Computed values

orthorhombic RuTa3 (Immm) by vdW-DF-cx => density of states within about 0.2 eV of the Fermi level 0.556 states/eV per atom, mean Fermi velocity 5.071 10⁵ m/s, energy relative to the P4/mmm structure 26.39 meV/atom
monoclinic BeCsBrCl2 (Cc), uniaxial strain ε = +2.4% along [100] by r2SCAN+D3(BJ) => energy relative to the unstrained cell 1.201 meV/atom, uniaxial stress, positive in tension 0.526 GPa
tetragonal PdCoMn4Nb6 (I4/mmm) by DFT-PBEsol => lowest optical phonon at the zone centre (negative if imaginary) 69.16 cm⁻¹
Ti2PdZn (I4/mmm) by DFT-PBEsol => bulk modulus 142 GPa
orthorhombic ordered In0.6Al0.4P0.8Sb0.2 (Imm2) by HISS+SOC => theoretical band gap 1.55 eV
fcc Pd, biaxially strained by -0.75% in the (111) plane by MEAM (force field) => volume 14.6 Å³/atom [measured: unstrained Pd (Fm-3m): volume 14.75 Å³/atom (diffraction)]
tetragonal SnTa (I4/mmm) by hybrid DFT (HSE06) => volume 22.3 Å³/atom
SrCaGe2TeS3 (Pm) by DFT (r2SCAN) => hole mass (harmonic mean over directions) 1.126 m_e
rhombohedral RuV2Ti2 (R-3m) by r2SCAN+rVV10 => formation energy -0.22 eV/atom
monoclinic V2MgO6 (C2/m) by DFT (r2SCAN) (remark: without LO-TO splitting) => highest zone-center phonon 1025 cm-1 [measured: highest zone-centre phonon 925 cm⁻¹ (powder, Raman)]
monoclinic ordered InBr0.5Cl0.5 (Pm) by SevenNet-l3i5 (machine-learned potential) => highest zone-centre vibration of the computed cell 123.8 cm⁻¹, energy of mixing from InCl and InBr in the Cmcm structure 3.545 meV/atom
tetragonal NbZrGe2Sb2 (P4mm), biaxially strained by -1% in the (001) plane by DFT (r2SCAN) => lattice constant a 3.735 Å, lattice constant c 8.528 Å, density 7.994 g/cm³, mean distance to the nearest neighbour 2.788 Å, shortest distance from Ge to its first shell of neighbours 2.641 Å, longest distance from Ge to its first shell of neighbours 2.862 Å
orthorhombic CsPbBr3 (Pnma) by HISS => theoretical smallest direct gap 4.166 eV
Cd4Zn3S6Se (R3m) by r2SCAN+D3(BJ) => volume 22.9 Å³/atom
pyrite-type PtSb2, biaxially strained by -1.5% in the (001) plane by DFT-PBEsol => lowest optical phonon at the zone centre (negative if imaginary) 73.92 cm⁻¹
monoclinic SnSeS4 (P2/m), 8 GPa by r2SCAN+rVV10 => longest distance from Sn to its first shell of neighbours 2.527 Å, change in volume -14.18 %
D019 Co3Mo by HSE12s => theoretical band gap 0.00 eV
trigonal TlPbCsCl6 (P312), biaxially strained by +1% in the (11-20) plane by r2SCAN+SOC => volume 38.3 Å³/atom
monoclinic ZnCaP (C2/m), uniaxial strain ε = +2% along [010] by hybrid DFT (HSE06) => lattice constant a 9.822 Å, lattice constant b 4.155 Å, lattice constant c 6.463 Å, density 3.497 g/cm³, mean distance to the nearest neighbour 2.632 Å, shortest distance from Ca to its first shell of neighbours 2.876 Å
orthorhombic GaZn2CsSe4 (I222) by hybrid DFT (HSE06) => lowest optical phonon at the zone centre (negative if imaginary) -33.39 cm⁻¹
stannite SnHgCu2Se4 (I-42m), under +1.5% shear between [001] and [110] by PET-MAD-S 1.6+D3(BJ) (machine-learned potential) => lowest optical phonon at the zone centre (negative if imaginary) 34.59 cm⁻¹
RuNi2Al3 (P-3m1) by WC => theoretical band gap 0.00 eV
orthorhombic V2NbSi6 (C222) by DFT-PBEsol => formation energy -0.59 eV/atom
ZnSiN2 (I-42d), -0.5% biaxial strain in the (001) plane by DFT (r2SCAN) => energy relative to the unstrained cell 0.505 meV/atom, mean in-plane stress, positive in tension -1.489 GPa
cubic Zn3Ge (Pm-3m) by PET-OMAD-S (machine-learned potential) => elastic constant C11 104.2 GPa, elastic constant C12 61.72 GPa, elastic constant C44 -3.16 GPa
tetragonal In5RuY (P4/mmm) by DFT-PBEsol => formation energy -0.33 eV/atom
triclinic InPS3Se (P1), uniaxial strain ε = +3% along [001] by PET-OMAD-S+D3(BJ) (machine-learned potential) => volume 23.2 Å³/atom
orthorhombic ZnAg5 (Pmmm) by DFT (r2SCAN) => formation energy -0.01 eV/atom
L12 Pd3V, biaxially strained by +0.8% in the (111) plane by PBEsol+DMFT (remark: not the ground state) => largest lasting moment of a d shell in the paramagnet 1.753 μB, largest instantaneous moment of a d shell 2.457 μB, mass enhancement of the quasiparticles 2.611
CdAl4N4Te (R3m) by DFT-PBEsol (remark: without LO-TO splitting) => highest zone-center phonon 754 cm-1
triclinic SnGaKSeS3 (P1) by DFT (r2SCAN) (remark: without LO-TO splitting) => highest zone-center phonon 365 cm-1
trigonal ordered Ba0.5Ca0.5LiZn (P-3m1) by MS-B86bl => density of states within about 0.2 eV of the Fermi level 0.823 states/eV per atom